Computed values

- rhombohedral ordered AlAs$_{0.5}$Sb$_{0.5}$ in R3m: DFT-PBE Voigt–Reuss–Hill shear modulus 33.16 GPa, VRH-averaged elastic modulus E 83.10 GPa, stiffness matrix element C11 104.7 GPa, stiffness matrix element C12 33.13 GPa, stiffness matrix element C13 28.44 GPa
- Ca2CdCuS4 in P4/mmm: PET-OMAD-S (machine-learned potential) bulk modulus B 70 GPa
- tetragonal ordered SnSe$_{0.75}$Te$_{0.25}$ in P4mm: rev-vdW-DF2 ΔE$_f$ -0.4 eV per atom
- hexagonal ZrVS$_4$ in P-6m2, ε$_{biax}$ = +1% in the (0001) plane: DFT (LDA) magnetization M 0.1 μB/atom
- double perovskite Cs$_2$CuBiCl$_6$ in Fm-3m, 8 GPa: GLLB-SC directionally averaged hole effective mass (harmonic mean) 0.390 mₑ
- SnSe in Cmcm, -0.5% uniaxial strain along [100]: rVV10 volume per atom 28 Å³/atom [expt.: unstrained SnSe (Fm-3m): volume 27.27 Å³/atom (diffraction)]
- orthorhombic FeMoAs$_2$ in Pmn2$_1$, ε$_{biax}$ = -1.5% in the (100) plane: PET-OMat-S (machine-learned potential) strain-induced change in total energy 4.573 meV per atom, mean biaxial stress (tension positive) -3.175 GPa
- monoclinic ordered Hf$_{0.5}$Zr$_{0.5}$O$_2$ in P2$_1$/c, ε$_{biax}$ = +3% in the (001) plane: DFT-PBEsol (remark: doubtful) strain-induced change in total energy 22.30 meV per atom
- CaHfAg2Sn4 in P4/mmm: DFT-PBEsol volume per atom 22 Å³/atom
- tetragonal Ga$_2$AlP$_3$ in I-4m2, +1% strain along the [100] axis, no transverse cell relaxation: DFT-PBEsol average nearest-neighbor distance ⟨d$_{NN}$⟩ 2.364 Å, shortest P nearest-neighbour distance 2.361 Å, longest P–X distance (X = first-shell neighbor) 2.373 Å
- rutile VO$_2$ in P4$_2$/mnm, alternating spin-up and spin-down (110) planes: DFT-PBE magnetization M 0.0 μB/atom
- monoclinic Al$_4$P$_2$AsSb in Pm: DFT-PBE directionally averaged hole effective mass (harmonic mean) 0.249 mₑ, Voigt–Reuss–Hill shear modulus 39.30 GPa, VRH-averaged elastic modulus E 98.73 GPa, polycrystalline Poisson's ratio ν (Hill average) 0.256, Vickers hardness (empirical model) 5.934 GPa
- Sn3PbO4, sheet, +1.6% uniaxial strain in its plane, at right angles to a shortest lattice vector, other dimensions held: DFT-PBE (remark: doubtful) CBM depth below vacuum 2.5 eV
- orthorhombic CuGaAsCl in I2$_1$2$_1$2$_1$, ε$_{biax}$ = -0.8% in the (100) plane: PET-OMat-S (machine-learned potential) volume per atom 23 Å³/atom
- orthorhombic B$_2$AlAs$_3$ in Imm2: vdW-DF directionally averaged hole effective mass (harmonic mean) 0.240 mₑ, Voigt–Reuss–Hill shear modulus 73.44 GPa, VRH-averaged elastic modulus E 172.9 GPa, polycrystalline Poisson's ratio ν (Hill average) 0.177, Vickers hardness (empirical model) 11.09 GPa
- trigonal CaMg$_2$Bi$_2$ in P-3m1: SevenNet-l3i5 (machine-learned potential) volume per atom 31 Å³/atom [expt.: volume 29.57 Å³/atom (173 K, diffraction)]